Fe2P-type Pt2Ge in P-62m, hexagonal was studied in DFT (PBE), where its volume equals 15.8 Å³/atom.
Within r2SCAN meta-GGA, manganese(II) pyrovanadate (Mn2V2O7) in C2/m, monoclinic is found to have a volume of 12.4 Å³/atom. In experiments on it, the volume is 12.85 Å³/atom (diffraction).
Within MS2, cubic aluminum monophosphide is found to have a volume of 20.5 Å³/atom.
CrTiHfN3 in Imm2 was studied in MACE-MPA-0 (machine-learned potential), where its volume equals 10.0 Å³/atom.
Within PBE+D3(BJ), BiSb3I12 in R3, rhombohedral is found to have a volume of 40.8 Å³/atom.
Within MACE-MPA-0 (machine-learned potential), bcc wolfram is found to have a volume of 16.0 Å³/atom. As measured, it has a volume of 15.85 Å³/atom (diffraction).
Within r2SCAN meta-GGA, Sc6AlInN8 in Pmm2 is found to have a volume of 11.3 Å³/atom.
elemental tantalum (Ta) in Im-3m, cubic was studied in PET-OMAD-S (machine-learned potential), where its volume equals 17.7 Å³/atom. Experiment gives Ta (Im-3m) a volume of 18.01 Å³/atom (diffraction).
Within BLYP, SiGe2N4 in I-42d, tetragonal is found to have a volume of 11.5 Å³/atom.
γ-HAlO2 in Cmc21, orthorhombic was studied in PBE+D3, where its volume equals 8.0 Å³/atom. Experimentally, it has a volume of 8.16 Å³/atom (diffraction).
Fe3Ni5 in Amm2, orthorhombic was studied in PET-OMat-S (machine-learned potential), where its volume equals 10.5 Å³/atom.
ordered Ba0.5Ca0.5TiO3 in P4mm, tetragonal was studied in SevenNet-0 (machine-learned potential), where its volume equals 12.9 Å³/atom.